{"formula": "FeBiI", "sg": "Pmn21", "xc": "DFT-PBE", "density of electronic states g(E) within roughly 0.2 eV on either side of the Fermi level [states/eV per atom]": 1.042, "spin polarization around the Fermi energy [%]": -46.69, "maximum local spin moment [μB]": 2.442}
{"formula": "IrPtSi2(010) slab", "sg": "Pmc21", "case": "6.1 Å film", "xc": "DFT-PBE", "density of electronic states g(E) within roughly 0.2 eV on either side of the Fermi level [states/eV per atom]": 0.436}
{"formula": "Cr2SbTe", "sg": "P-6m2", "xc": "DFT-PBEsol", "density of electronic states g(E) within roughly 0.2 eV on either side of the Fermi level [states/eV per atom]": 0.627, "average v_F [10⁵ m/s]": 3.900, "spin polarization around the Fermi energy [%]": 27.11, "maximum local spin moment [μB]": 2.889}
{"formula": "NbN", "case": "(11-20) film, about 7 Å thick", "xc": "DFT-PBEsol", "density of electronic states g(E) within roughly 0.2 eV on either side of the Fermi level [states/eV per atom]": 0.551}
{"formula": "NiSi2", "case": "slab cut parallel to the (111) plane, about 9 Å thick, with W for the outermost Si", "xc": "DFT-PBEsol", "density of electronic states g(E) within roughly 0.2 eV on either side of the Fermi level [states/eV per atom]": 0.878}
{"formula": "MnNi2", "case": "(110) film, about 8 Å thick, with Fe for the outermost Ni", "xc": "DFT-PBE", "density of electronic states g(E) within roughly 0.2 eV on either side of the Fermi level [states/eV per atom]": 1.109, "spin polarization around the Fermi energy [%]": -47.61, "maximum local spin moment [μB]": 3.761}
{"formula": "MoN", "sg": "P63/mmc", "case": "(10-10) surface, 9.8 Å film", "xc": "DFT-PBE", "density of electronic states g(E) within roughly 0.2 eV on either side of the Fermi level [states/eV per atom]": 0.502}
{"formula": "TaS2", "sg": "R-3m", "case": "2D sheet, 2 layers", "xc": "vdW-DF-cx", "density of electronic states g(E) within roughly 0.2 eV on either side of the Fermi level [states/eV per atom]": 0.495}
{"formula": "W2GeSi3", "sg": "Amm2", "case": "(010) surface, 4.6 Å film", "xc": "PW91", "density of electronic states g(E) within roughly 0.2 eV on either side of the Fermi level [states/eV per atom]": 0.858}
{"formula": "GeCSi6(010) slab", "sg": "Cm", "case": "5.5 Å film", "xc": "DFT-r2SCAN", "remark": "doubtful: the cells may differ in a second way, such as a distortion that only some of them made, so their differences needn't come from the stated change", "density of electronic states g(E) within roughly 0.2 eV on either side of the Fermi level [states/eV per atom]": 0.230}
{"formula": "MoRu", "sg": "Pm-3m", "case": "(110) surface, 8.8 Å film", "xc": "DFT-PBEsol", "remark": "doubtful: the cells may differ in a second way, such as a distortion that only some of them made, so their differences needn't come from the stated change", "density of electronic states g(E) within roughly 0.2 eV on either side of the Fermi level [states/eV per atom]": 1.179}
{"formula": "Hf2V2CN3", "sg": "C2/m", "xc": "DFT-PBEsol", "density of electronic states g(E) within roughly 0.2 eV on either side of the Fermi level [states/eV per atom]": 0.495, "polycrystalline shear modulus in the Voigt-Reuss-Hill approximation [GPa]": 158.3, "Young's modulus (Voigt–Reuss–Hill average) [GPa]": 397.5, "isotropic Poisson ratio (VRH)": 0.255, "isotropic aggregate V_P [km/s]": 6.795, "transverse sound velocity v_t of the polycrystalline aggregate [km/s]": 3.895}
{"formula": "CdPb(11-20) slab", "sg": "P-6m2", "case": "10.2 Å film", "xc": "PW91", "remark": "doubtful", "density of electronic states g(E) within roughly 0.2 eV on either side of the Fermi level [states/eV per atom]": 0.464}
{"formula": "PbBi", "case": "slab cut parallel to the (001) plane, about 13 Å thick, with Sn for the outermost Pb", "xc": "DFT-PBEsol", "remark": "doubtful", "density of electronic states g(E) within roughly 0.2 eV on either side of the Fermi level [states/eV per atom]": 0.619}
{"formula": "Si2CGe", "sg": "P3m1", "xc": "optB86b-vdW", "density of electronic states g(E) within roughly 0.2 eV on either side of the Fermi level [states/eV per atom]": 0.131}
{"formula": "Ni", "sg": "Fm-3m", "xc": "DFT-PBEsol", "density of electronic states g(E) within roughly 0.2 eV on either side of the Fermi level [states/eV per atom]": 1.634, "average v_F [10⁵ m/s]": 2.912, "spin polarization around the Fermi energy [%]": -79.17, "maximum local spin moment [μB]": 0.659, "experiment": "ordered moment 0.62 μB (for Ni, neutron scattering)"}
{"formula": "TiNiCuZn(110) slab", "sg": "P4mm", "case": "8.6 Å film", "xc": "r²SCAN+rVV10", "density of electronic states g(E) within roughly 0.2 eV on either side of the Fermi level [states/eV per atom]": 0.669}
{"formula": "PtNiSi2", "sg": "Pmn21", "xc": "DFT-r2SCAN", "density of electronic states g(E) within roughly 0.2 eV on either side of the Fermi level [states/eV per atom]": 0.234}
{"formula": "HfPtGe2", "sg": "Pmn21", "case": "(100) surface, 5.7 Å film", "xc": "BLYP", "remark": "doubtful", "density of electronic states g(E) within roughly 0.2 eV on either side of the Fermi level [states/eV per atom]": 0.318}
{"formula": "Li3Sb(111) slab", "sg": "Pm-3m", "case": "11.8 Å film", "xc": "DFT (LDA)", "density of electronic states g(E) within roughly 0.2 eV on either side of the Fermi level [states/eV per atom]": 0.408}
{"formula": "Hf2ZrCN2(110) slab", "sg": "I4mm", "case": "4.5 Å film", "xc": "DFT-PBEsol", "density of electronic states g(E) within roughly 0.2 eV on either side of the Fermi level [states/eV per atom]": 0.410}
{"formula": "ordered Hf0.8Zr0.2N(010) slab", "sg": "Immm", "case": "4.5 Å film", "xc": "DFT-PBE", "density of electronic states g(E) within roughly 0.2 eV on either side of the Fermi level [states/eV per atom]": 0.455}
{"formula": "LuAl3(10-10) slab", "sg": "P63/mmc", "case": "10.5 Å film", "xc": "DFT (LDA)", "density of electronic states g(E) within roughly 0.2 eV on either side of the Fermi level [states/eV per atom]": 0.436}
{"formula": "FePtNi(11-20) slab", "sg": "P3m1", "case": "5.3 Å film", "xc": "DFT-PBE", "density of electronic states g(E) within roughly 0.2 eV on either side of the Fermi level [states/eV per atom]": 1.148, "spin polarization around the Fermi energy [%]": -63.54, "maximum local spin moment [μB]": 3.056}